DFT results

When the (111) surface of cubic Ti3In [Pm-3m, cubic] (4.7-Å-thick slab) is calculated with hybrid DFT (HSE06), the vacuum work function is 4.07 eV.
When tetragonal ScMnRuSi2 [I-4m2, tetragonal] is calculated with HSEsol, the total magnetic moment per atom is 0.58 μ_B/atom.
We ran DD-r²SCANH on Ru substituting for vanadium (Ru_V) in zircon-type LaVO4 (1/6 substitution) (remark: doubtful) and found that its theoretical largest gap near E_F is 2.850 eV. In the lab, LaVO4 (P21/c) shows an optical gap of 3.4 eV (roughly, from a Tauc plot that assumes an indirect gap, at room temperature, by diffuse reflectance, on a polycrystal).
When Lu substituting for Ca (LuCa) in orthorhombic CaTiO3 (1/8 substitution) is calculated with r²SCAN+SOC, the ΔE_sub is -0.70 eV.